Within PBEsol, WSrBa2O6 (C2/m) (remark: without LO-TO splitting) is found to have a highest-frequency Γ mode without LO–TO splitting of 797 cm⁻¹. CaSc2Se4 (I422) was studied in LDA (remark: without LO-TO splitting), where its highest-frequency Γ mode without LO–TO splitting equals 322 cm⁻¹. 3R-NbS2 (R3m) was studied in r²SCAN+D3(BJ) (remark: without LO-TO splitting), where its highest-frequency Γ mode without LO–TO splitting equals 392 cm⁻¹. When NbS2 (R3m) is measured, the highest zone-centre phonon is 450 cm⁻¹ (3-layer polytype, Raman spectroscopy). CdAuNi2 (P4/mmm) (-0.5% uniaxial strain parallel to [100]) was studied in HSE06 (remark: without LO-TO splitting), where its highest-frequency Γ mode without LO–TO splitting equals 219 cm⁻¹. Within MACE-MPA-0 (machine-learned potential), Cd6S3Se2Te (P3m1) (remark: without LO-TO splitting) is found to have a highest-frequency Γ mode without LO–TO splitting of 262 cm⁻¹. strontium dioxide (Cmcm) was studied in LDA+SOC (remark: without LO-TO splitting), where its highest-frequency Γ mode without LO–TO splitting equals 934 cm⁻¹. Experiment gives SrO2 (I4/mmm) a highest zone-centre phonon of 865 cm⁻¹ (powder, Raman). Within HISS, Al2PdV (P4/mmm) (remark: without LO-TO splitting) is found to have a highest-frequency Γ mode without LO–TO splitting of 377 cm⁻¹. RhIrCaO6 (P312) was studied in PBEsol (remark: without LO-TO splitting), where its highest-frequency Γ mode without LO–TO splitting equals 656 cm⁻¹. Hg8Se5Te3 (P3m1) was studied in Stillinger-Weber (force field) (remark: without LO-TO splitting), where its highest-frequency Γ mode without LO–TO splitting equals 210 cm⁻¹. Within PET-OMat-S (machine-learned potential), Ca4SnN4 (P-1) (remark: without LO-TO splitting) is found to have a highest-frequency Γ mode without LO–TO splitting of 594 cm⁻¹. Cd4SbAsBr2 (I-4) was studied in PBEsol (remark: without LO-TO splitting), where its highest-frequency Γ mode without LO–TO splitting equals 231 cm⁻¹. Within PBEsol, Ga2Lu2P2SbAs (P2) (fixed In2Ga2P2SbAs cell) (remark: without LO-TO splitting) is found to have a highest-frequency Γ mode without LO–TO splitting of 345 cm⁻¹. Zn2Ba2AsSbF2 (P4mm) (uniaxially strained by -1.5% along [100], zero transverse strain) was studied in PBEsol (remark: without LO-TO splitting), where its highest-frequency Γ mode without LO–TO splitting equals 259 cm⁻¹. Ag2AuNi (R3m) was studied in PBEsol (remark: without LO-TO splitting), where its highest-frequency Γ mode without LO–TO splitting equals 237 cm⁻¹. Within PET-OMAD-S+D3(BJ) (machine-learned potential), Al2SeSCl2 (P-1) (remark: doubtful: it relaxed to a cell whose proportions differ from the given one's by over 8%; without LO-TO splitting) is found to have a highest-frequency Γ mode without LO–TO splitting of 546 cm⁻¹. VMo (Pm-3m) was studied in PBEsol (remark: without LO-TO splitting), where its highest-frequency Γ mode without LO–TO splitting equals 300 cm⁻¹. Within PET-OMAD-S (machine-learned potential), Rb2NaP (P63/mmc) (-1.5% biaxial strain in the (0001) plane) (remark: without LO-TO splitting) is found to have a highest-frequency Γ mode without LO–TO splitting of 183 cm⁻¹. Al4BP4Sb (R3m) (at 3 GPa) was studied in r2SCAN (remark: without LO-TO splitting), where its highest-frequency Γ mode without LO–TO splitting equals 568 cm⁻¹. AgLaCs2I6 (P-3m1) was studied in r²SCAN+D4 (remark: without LO-TO splitting), where its highest-frequency Γ mode without LO–TO splitting equals 150 cm⁻¹. Zn2AgLa (R-3m) was studied in PET-OMat-S (machine-learned potential) (remark: doubtful: it relaxed to a cell whose proportions differ from the given one's by over 8%; without LO-TO splitting), where its highest-frequency Γ mode without LO–TO splitting equals 155 cm⁻¹. wurtzite InP (P63mc) (+1.5% shear strain between [11-20] and [0001]) was studied in Vashishta (force field) (remark: without LO-TO splitting), where its highest-frequency Γ mode without LO–TO splitting equals 356 cm⁻¹. Experimentally, unstrained InP (zinc blende (B3), F-43m) has a highest zone-centre phonon of 306.9 cm⁻¹ (confocal micro-Raman). SnCdCu2SSe3 (Cm) was studied in MACE-MPA-0 (machine-learned potential) (remark: without LO-TO splitting), where its highest-frequency Γ mode without LO–TO splitting equals 283 cm⁻¹. Ti5Ru (Cmmm) was studied in HISS (remark: without LO-TO splitting), where its highest-frequency Γ mode without LO–TO splitting equals 281 cm⁻¹. Within HSE06, SnMn2 (I4/mmm) (remark: doubtful: it relaxed to a cell whose proportions differ from the given one's by over 8%; without LO-TO splitting) is found to have a highest-frequency Γ mode without LO–TO splitting of 212 cm⁻¹. Within r²SCAN+rVV10, MoZr2Se3Te3 (P3m1) (remark: without LO-TO splitting) is found to have a highest-frequency Γ mode without LO–TO splitting of 269 cm⁻¹. Within PBEsol, ordered Mg0.5Zn0.5Te (P-4m2) (+0.5% (100) biaxial strain) (remark: without LO-TO splitting) is found to have a highest-frequency Γ mode without LO–TO splitting of 274 cm⁻¹. In4SSeTe4 (Pm) was studied in rVV10 (remark: without LO-TO splitting), where its highest-frequency Γ mode without LO–TO splitting equals 226 cm⁻¹. RuW2Ta2 (C2/m) was studied in HSE06 (remark: without LO-TO splitting), where its highest-frequency Γ mode without LO–TO splitting equals 206 cm⁻¹. PtFeCaSi2 (I-4m2) was studied in HSE06 (remark: without LO-TO splitting), where its highest-frequency Γ mode without LO–TO splitting equals 417 cm⁻¹. TaRu5Si4 (P4/mmm) (+1.5% biaxial strain in the (110) plane) was studied in r2SCAN (remark: without LO-TO splitting), where its highest-frequency Γ mode without LO–TO splitting equals 449 cm⁻¹. Within r2SCAN, CdPb2S2Se (P3m1) (remark: without LO-TO splitting) is found to have a highest-frequency Γ mode without LO–TO splitting of 239 cm⁻¹. Within vdW-DF2, GaInAl2AsSb3 (Amm2) (fixed Al2InGaPSb3 cell) (remark: without LO-TO splitting) is found to have a highest-frequency Γ mode without LO–TO splitting of 296 cm⁻¹.